DFT results

compound, symmetry, experiment, theory, remark, result
wurtzite MnSe, -, "MnSe (Fm-3m): density 5.45 g/cm³; MnSe (α, Fm-3m): cohesive energy 697.5 kJ/mol (298 K, mass spectrometry)", r2SCAN, -, density ρ 4.44 g/cc; cohesive energy per atom 3.82 eV per atom
trigonal Mn2Ga2S5, "P-3m1, No. 164", -, r²SCAN+rVV10, -, E_f -0.9 eV per atom
CdI2-type MgBr2, -, band gap 8.2 eV, HSE06, -, calculated electronic band gap 5.5 eV
ZnGaSbTe, R3m, -, HSE06, -, calculated direct gap Eg^dir 1.31 eV
orthorhombic NpIrPtGaSi, "Cmme, No. 67", -, r2SCAN, -, net magnetization 0.0 μ_B/atom
monoclinic C3NI, "P21/m, No. 11", -, r²SCAN+D4, -, net magnetization 0.0 μ_B/atom
orthorhombic Cs2RbHgF5, "Cmmm, No. 65", -, r2SCAN, -, atomic volume 23 Å³ per atom
Zr2InC MAX phase, P63/mmc, -, r2SCAN, -, E_f -0.8 eV per atom
monoclinic SrOsO2N, "P2/m, No. 10", -, r2SCAN, the magnetic order is undecided, maximum on-site magnetic moment 0.21 Bohr magnetons; μ_0M_s 0.00 T; magnitude of the spin polarization at the Fermi level 0.0 %; min(E_non-FM) − EFM -3 meV per magnetic atom
CsScSe2, C2/c, -, HSE06, -, calculated direct gap Eg^dir 3.01 eV
monoclinic PtTeI8, "C2, No. 5", -, optB86b-vdW, -, atomic volume 37 Å³ per atom
monoclinic HgTi4TaF4, "Cm, No. 8", -, r²SCAN+rVV10, -, atomic volume 15 Å³ per atom
Nb5GeB2, I4/mcm, -, r2SCAN, -, E_f -0.7 eV per atom
hexagonal NaNbTe2, "P63/mmc, No. 194", -, HSE06, -, calculated direct gap Eg^dir 1.18 eV
orthorhombic LuAuOSe, "Cmme, No. 67", -, vdW-DF-cx, -, net magnetization 0.0 μ_B/atom
tetragonal SrTiO3, -, "SrTiO3 (Pm-3m): formation enthalpy -1671 kJ/mol (298 K, Kubaschewski's thermochemical tables)", r2SCAN, -, E_f -3.5 eV per atom
triclinic Li3V2O5, "P-1, No. 2", -, r²SCAN+U, -, density ρ 3.86 g/cc; formation energy with respect to competing phases 25 meV/atom
orthorhombic LaBC5, "Cmcm, No. 63", -, r2SCAN, -, calculated electronic band gap 0.0 eV
trigonal TlAsTe2, "P-3m1, No. 164", -, r²SCAN+rVV10, -, density ρ 7.28 g/cc; formation energy with respect to competing phases 30 meV/atom; cohesive energy per atom 2.72 eV per atom; density of states at the Fermi level 0.02 per eV per atom
monoclinic TlSbSe2, "P21/m, No. 11", -, r²SCAN+rVV10, -, density ρ 7.18 g/cc; formation energy with respect to competing phases -24 meV/atom; cohesive energy per atom 3.03 eV per atom
Zn4CoO5, P3m1, -, r²SCAN+U, -, net magnetization 0.0 μ_B/atom
hexagonal VO2, "P63/mmc, No. 194", "VO2 (monoclinic, P21/c): density 4.65 g/cm³ (X-ray density)", r²SCAN+U, -, density ρ 1.62 g/cc; formation energy with respect to competing phases 154 meV/atom; density of states at the Fermi level 0.25 per eV per atom
monoclinic Mg3OsH6, "Cc, No. 9", -, r2SCAN, -, atomic volume 10 Å³ per atom
trigonal MnGaI, "P-3m1, No. 164", -, r²SCAN+rVV10, the magnetic order is undecided, maximum on-site magnetic moment 4.25 Bohr magnetons; μ_0M_s 0.00 T; magnitude of the spin polarization at the Fermi level 0.0 %; min(E_non-FM) − EFM 0.0 meV per magnetic atom